Simulation summary

Within WC, HfPtSi (Pnma, orthorhombic) (-1% (001) biaxial strain) is found to have a theoretical band gap of 0.00 eV.
Within HSEsol, CuBeN (P2_1/c, monoclinic) is found to have a theoretical band gap of 1.48 eV.
Within LDA (VWN), Cr2CN (P4/mmm, tetragonal) is found to have a theoretical band gap of 0.00 eV.
Within HSEsol, CdHgAsBr (R3m, rhombohedral) (under uniaxial strain of -1.2% in the [0001] direction) is found to have a theoretical band gap of 0.00 eV.
Within PBE0@PBE, InGa3Al2P6 (Cm) is found to have a theoretical band gap of 2.72 eV.
HfZrS4 (Pmmn, orthorhombic) was studied in LDA, where its theoretical band gap equals 0.59 eV.
Within PBE0@PBE, ZnTe (P6222) is found to have a theoretical band gap of 1.94 eV. As measured, ZnTe (sphalerite, F-43m) has a band gap of 2.2 eV.
ZrSnPt2S8 (C2/m) was studied in PBE, where its theoretical band gap equals 0.54 eV.
Within LDA, AgIn3 (I4/mmm, tetragonal) (+1% (001) biaxial strain) is found to have a theoretical band gap of 0.00 eV.
Within PBE+D3(BJ), MoSSe (P-6m2, hexagonal) is found to have a theoretical band gap of 0.65 eV. As measured, MoSSe (P3m1) has an optical gap of 1.78 eV (film, 1 layer, 0 K, photoluminescence of the neutral exciton).
Ti3HfSi4 (Pmmm) (on the lattice of Ti3VSi4) was studied in PBE, where its theoretical band gap equals 0.00 eV.
Within vdW-DF-cx, CdPbS2 (Pmmn, orthorhombic) (at the lattice parameters of MgPbS2) is found to have a theoretical band gap of 0.45 eV.
SnGe5N8 (R-3m) was studied in LDA, where its theoretical band gap equals 1.51 eV.
Within PBE, Al3P2As (I-4m2, tetragonal) is found to have a theoretical band gap of 1.52 eV.
Ba3SnTi2O9 (P4/mmm) was studied in PBEsol, where its theoretical band gap equals 1.76 eV.
Within GFN1-xTB (tight binding), SnGeSi14 (P-42m, tetragonal) (under uniaxial strain of -4.5% in the [100] direction) is found to have a theoretical band gap of 0.00 eV.
MgAu6Zn (P4/mmm) was studied in PBEsol, where its theoretical band gap equals 0.00 eV.
Within r2SCAN, Fe7NiB4 (Amm2, orthorhombic) (pressure: 2.5 GPa) is found to have a theoretical band gap of 0.00 eV.
Within HSE06@PBE, PbSi2C3 (P3m1, trigonal) is found to have a theoretical band gap of 1.19 eV.
LiIO3 (P6_3, hexagonal) (under uniaxial strain of +2% in the [0001] direction) was studied in r2SCAN, where its theoretical band gap equals 3.70 eV. Experimentally, unstrained LiIO3 (P63) has a band gap of 4.37 eV (298 K).
BaTiO3 (Amm2) was studied in HSE06, where its theoretical band gap equals 3.60 eV. As measured, BaTiO3 (P4mm) has a band gap of 3.2 eV.
La2SSe2 (P-6m2, hexagonal) (-2.4% (10-10) biaxial strain) was studied in PBE, where its theoretical band gap equals 1.26 eV.
Within PBEsol, TaW7 (C2/m, monoclinic) (biaxially strained by -2.25% in the (001) plane, cell otherwise fixed) is found to have a theoretical band gap of 0.00 eV.
GaB3P4 (Amm2, orthorhombic) (ordered Ima2 structure) was studied in GFN1-xTB (tight binding), where its theoretical band gap equals 0.00 eV.